C7H9NO2 (P-1): calculated and measured properties

Volume
- calculated, r2SCAN+rVV10: 8.1 Å³/atom
- lab: 8.81 Å³/atom (294 K, diffraction)